crystal & symmetry & case & theory & remark & result & experimental value \\
\hline
TaW$_{6}$Mo & R$\bar{3}$m & +2.25% shear strain between [0001] and [1-100] & rev-vdW-DF2 & - & DOS near E$_{F}$ (about ±0.2 eV) 0.399 states/eV per atom & - \\
CaNi$_{5}$ & P6/mmm & - & PBEsol & - & DOS near E$_{F}$ (about ±0.2 eV) 1.257 states/eV per atom; spin polarization near the Fermi level -51.89 %; maximum local spin moment 0.512 μ_B & - \\
RhCuCd$_{4}$ & I422 & - & PBEsol & doubtful: the k-mesh, or the interpolation on it, may be too coarse & DOS near E$_{F}$ (about ±0.2 eV) 0.224 states/eV per atom & - \\
AlGaNAs & Cm & - & PBEsol & - & DOS near E$_{F}$ (about ±0.2 eV) 0.159 states/eV per atom & - \\
Ni$_{2}$InSb & Pmn2$_{1}$ & -4.5% uniaxial strain along [001] & LDA & - & DOS near E$_{F}$ (about ±0.2 eV) 0.454 states/eV per atom; energy difference ΔE with respect to the unstrained lattice 4.645 meV atom⁻¹; uniaxial stress (+ tensile, − compressive) -1.621 GPa & - \\
L10 CoPt & P4/mmm & - & PBEsol & - & DOS near E$_{F}$ (about ±0.2 eV) 1.106 states/eV per atom; mean Fermi velocity ⟨v$_{F}$⟩ 3.952 10⁵ m/s; spin polarization near the Fermi level -61.51 %; maximum local spin moment 1.827 μ_B; free-carrier plasma energy averaged over all directions 7.068 eV; in-plane Drude plasma frequency 7.286 eV & ordered moment 1.7 μB (for Co, on a powder) \\
antiperovskite Gd$_{3}$AlC & - & +1% biaxial strain in the (001) plane & r2SCAN & - & DOS near E$_{F}$ (about ±0.2 eV) 0.399 states/eV per atom; spin polarization near the Fermi level -20.07 %; maximum local spin moment 6.830 μ_B & - \\
PdNi & P$\bar{3}$m1 & -3% biaxial strain in the (0001) plane, other dimensions held & r2SCAN & - & DOS near E$_{F}$ (about ±0.2 eV) 1.550 states/eV per atom; mean Fermi velocity ⟨v$_{F}$⟩ 2.577 10⁵ m/s; spin polarization near the Fermi level -75.52 %; maximum local spin moment 0.875 μ_B & - \\
V$_{3}$Sb$_{2}$ & R$\bar{3}$m & -2% biaxial strain in the (0001) plane & PBEsol & - & DOS near E$_{F}$ (about ±0.2 eV) 0.796 states/eV per atom & - \\
Hf6ReGa2 & P-62m & - & r2SCAN & - & DOS near E$_{F}$ (about ±0.2 eV) 0.955 states/eV per atom & - \\
CuTiN$_{2}$ & P6$_{3}$/mmc & - & WC & - & DOS near E$_{F}$ (about ±0.2 eV) 0.720 states/eV per atom & - \\
PtPd$_{4}$RuSi$_{3}$ & Pm & - & PBEsol & - & DOS near E$_{F}$ (about ±0.2 eV) 0.394 states/eV per atom & - \\
PtPdNi2Si4 & Pm & +2.4% biaxial strain in the (010) plane, other dimensions held & PBE & - & DOS near E$_{F}$ (about ±0.2 eV) 0.291 states/eV per atom & - \\
monoclinic BaBiO$_{3}$ & C2/m & +0.5% biaxial strain in the (001) plane & PBEsol & - & DOS near E$_{F}$ (about ±0.2 eV) 0.037 states/eV per atom; energy difference ΔE with respect to the unstrained lattice 0.340 meV atom⁻¹; mean in-plane normal stress in the tension-positive convention 0.838 GPa & - \\
Pd & Fm-3m & - & PBE+SOC & - & DOS near E$_{F}$ (about ±0.2 eV) 2.044 states/eV per atom; mean Fermi velocity ⟨v$_{F}$⟩ 2.902 10⁵ m/s & - \\
Ti$_{2}$CN & Pmm2 & - & r2SCAN & - & DOS near E$_{F}$ (about ±0.2 eV) 0.646 states/eV per atom; mean Fermi velocity ⟨v$_{F}$⟩ 2.518 10⁵ m/s & - \\
MgHgZn$_{2}$ & Fm$\bar{3}$m & on the lattice of MgAuZn2 & PW91 & - & DOS near E$_{F}$ (about ±0.2 eV) 0.282 states/eV per atom; mean Fermi velocity ⟨v$_{F}$⟩ 12.02 10⁵ m/s & - \\
Ge2ZrNbO6 & Amm2 & - & r2SCAN & - & DOS near E$_{F}$ (about ±0.2 eV) 0.346 states/eV per atom & - \\
epsilon-Ag3Sn & Pmmn & +1.5% uniaxial strain along [100] & PBE & - & DOS near E$_{F}$ (about ±0.2 eV) 0.284 states/eV per atom; energy difference ΔE with respect to the unstrained lattice 0.775 meV atom⁻¹; uniaxial stress (+ tensile, − compressive) 0.949 GPa & - \\
BiCu$_{2}$Sn & Pmmn & - & PBE & - & DOS near E$_{F}$ (about ±0.2 eV) 0.387 states/eV per atom & - \\
Cd2SSe & P4/mmm & +2% biaxial strain in the (001) plane & PBEsol & doubtful & DOS near E$_{F}$ (about ±0.2 eV) 0.120 states/eV per atom & - \\
Ta$_{2}$W$_{2}$Mo$_{3}$ & C2/m & -2.4% biaxial strain in the (001) plane & BLYP & - & DOS near E$_{F}$ (about ±0.2 eV) 0.494 states/eV per atom & - \\
Pd2Cu2InSnBi2 & P3m1 & +3.38% shear strain between [1-100] and [0001] & LDA & - & DOS near E$_{F}$ (about ±0.2 eV) 0.347 states/eV per atom; energy difference ΔE with respect to the unstrained lattice 3.877 meV atom⁻¹; shearing stress 1.842 GPa & - \\
NiTeSe & P3m1 & - & PBEsol & - & DOS near E$_{F}$ (about ±0.2 eV) 0.482 states/eV per atom; mean Fermi velocity ⟨v$_{F}$⟩ 5.646 10⁵ m/s & - \\
Ru$_{2}$CoPtAl$_{4}$ & P4/mmm & - & WC & - & DOS near E$_{F}$ (about ±0.2 eV) 0.425 states/eV per atom & - \\
RuNi & R$\bar{3}$m & - & r2SCAN & - & DOS near E$_{F}$ (about ±0.2 eV) 1.248 states/eV per atom & - \\
SnMoTe$_{4}$ & P2/m & - & LDA & - & DOS near E$_{F}$ (about ±0.2 eV) 0.622 states/eV per atom & - \\
Ga$_{2}$Al$_{2}$N$_{3}$As & P3m1 & +3.6% shear strain between [0001] and [1-100] & WC & doubtful: the average over energy may be far from the value at the Fermi level itself, and can even change the other way & DOS near E$_{F}$ (about ±0.2 eV) 0.118 states/eV per atom & - \\
ScRuZn$_{2}$ & Fm$\bar{3}$m & - & PBEsol & - & DOS near E$_{F}$ (about ±0.2 eV) 1.045 states/eV per atom; mean Fermi velocity ⟨v$_{F}$⟩ 3.438 10⁵ m/s & - \\
InB$_{3}$N$_{3}$P & P3m1 & - & PBE+D3(BJ) & - & DOS near E$_{F}$ (about ±0.2 eV) 0.257 states/eV per atom & - \\
Ni$_{3}$Ag$_{3}$Sn$_{2}$ & Pm & -1.6% uniaxial strain along [100] & PBEsol & - & DOS near E$_{F}$ (about ±0.2 eV) 0.484 states/eV per atom; energy difference ΔE with respect to the unstrained lattice 0.984 meV atom⁻¹; uniaxial stress (+ tensile, − compressive) -1.056 GPa & - \\
CuZr & Pm-3m & -1% biaxial strain in the (111) plane & PBE & - & DOS near E$_{F}$ (about ±0.2 eV) 1.395 states/eV per atom; mean Fermi velocity ⟨v$_{F}$⟩ 2.935 10⁵ m/s; energy difference ΔE with respect to the unstrained lattice 2.009 meV atom⁻¹; mean in-plane normal stress in the tension-positive convention -1.779 GPa & - \\